Crystal  Symmetry  Case  Theory  Remark  Result  experiment
CMoZr2  P63/mmc, no. 194  -  DFT (r2SCAN)  -  formation enthalpy -0.3 eV per atom  -
hexagonal lanthanum oxide  -  -2.4% uniaxial strain along [0001]  PET-MAD-S 1.6 (machine-learned potential)  -  strain energy 2.217 meV per atom; uniaxial stress (+ tensile, − compressive) -1.920 GPa  -
RuWN  P4/nmm  -  DFT (PBEsol)  without LO-TO splitting  ω_max(Γ) 639 cm^-1  -
InN4Zr3  Pm-3m, no. 221  -  DFT (PBEsol)  -  bulk modulus B 226 GPa  -
Ag2BC2  I4/mmm, no. 139  -  WC  -  DOS within ~0.2 eV of EF 0.346 states/eV per atom  -
cadmium diarsenide  I4122, no. 98  -0.8% biaxial strain in the (001) plane  RPBE  doubtful: the gap is so narrow that the bands may be crossed or inverted  calculated direct band gap 0.803 eV  -
alpha-quartz silica  P3221, no. 154  -  r²SCANh  -  calculated bandgap energy 7.4 eV  band gap = 9.0 eV (quartz, approximate)
potassium fluoride  Fm-3m, no. 225  -  PBE+D3(BJ)  -  calculated direct band gap 6.267 eV  band gap = 10.9 eV
CHfNTa  P4/mmm, no. 123  -  DFT (r2SCAN)  -  resistivity–mean free path product in the basal plane 7.467 10⁻¹⁶ Ω m²; ρλ along the c-axis 7.011 10⁻¹⁶ Ω m²  -
wurtzite ZnS  P63mc  at 4 GPa  DFT (PBEsol)  -  ΔV/V0 -4.421 %  -
L12 ZrIr3  Pm-3m  -  PET-MAD-S 1.6 (machine-learned potential)  -  mean atomic volume 15 Å^3/atom  volume = 15.29 Å³/atom (diffraction)
CaMg2C3N6  C2/m  -  DFT (PBEsol)  -  density ρ 2.434 g cm⁻³; average nearest-neighbor distance ⟨dNN⟩ 1.493 Å; unit-cell parameter a 5.862 Å; b-axis lattice constant 10.16 Å; unit cell dimension c 5.158 Å; conventional-cell β 112.1 °  -
Al2Ge2Sr  P-3m1, no. 164  -  DFT (r2SCAN)  -  formation enthalpy -0.5 eV per atom  -
perovskite KMgF3  Pm-3m  at 9 GPa  DFT (PBEsol)  -  mean atomic volume 11 Å^3/atom  KMgF3 (Pm-3m) at ambient pressure: volume = 12.67 Å³/atom (diffraction)
Ti2AgAl  P3m1  -  PET-MAD-S 1.6 (machine-learned potential)  -  bulk modulus B 91 GPa  -
Al2GaP3  I-4m2, no. 119  +1.6% uniaxial strain along [001], other dimensions held  r²SCAN+D3(BJ)  -  calculated bandgap energy 1.9 eV  -